How well do first-principles methods describe α-ThSiO4?

Density
- calculated, HSE06: 6.69 g/cm³
- calculated, r²SCAN+rVV10: 6.7 g/cm³
- calculated, r²SCAN: 6.65 g/cm³
- calculated, r²SCAN+U+rVV10: 6.7 g/cm³
- calculated, PBE0: 6.69 g/cm³
- calculated, r²SCAN0: 6.74 g/cm³
- calculated, PBE: 6.54 g/cm³
- measured: 6.7 g/cm³ (thorite)
- measured: 6.669 g/cm³ (thorite, 298 K)
- measured: 6.63 g/cm³ (α, zircon type (thorite), grown from tungstate melt)

Formation energy
- calculated, r²SCAN+D3(BJ)-ATM: -3.654 eV/atom
- calculated, LDA: -3.704 eV/atom
- calculated, MACE-MPA-0 (machine-learned potential): -3.541 eV/atom
- calculated, PBEsol: -3.459 eV/atom
- calculated, r²SCAN+rVV10: -3.669 eV/atom
- calculated, r²SCAN+U+rVV10: -3.704 eV/atom
- calculated, HSE06: -3.499 eV/atom
- calculated, LAK: -3.733 eV/atom
- calculated, MS1: -3.453 eV/atom
- calculated, r²SCAN: -3.627 eV/atom
- calculated, revTPSS: -3.386 eV/atom
- calculated, r²SCAN0: -3.718 eV/atom
- calculated, PBE: -3.342 eV/atom
- calculated, PBE0: -3.523 eV/atom
- measured: -2118 kJ/mol, or -3.658 eV per atom (formation enthalpy, by oxide melt solution calorimetry)
- measured: -2117.5 kJ/mol, or -3.6577 eV/atom (formation enthalpy, thorite, 298.15 K)
- measured: -2144 kJ/mol, or -3.703 eV/atom (formation enthalpy, powder, 298 K, oxide melt solution calorimetry)

Lattice constant c
- calculated, r²SCAN: 6.328 Å
- measured: 6.327 Å (diffraction)
- measured: 6.318 Å (α, zircon type (thorite), hydrothermal, post-treated)
- measured: 6.32 Å (thorite)
- measured: 6.309 Å (diffraction)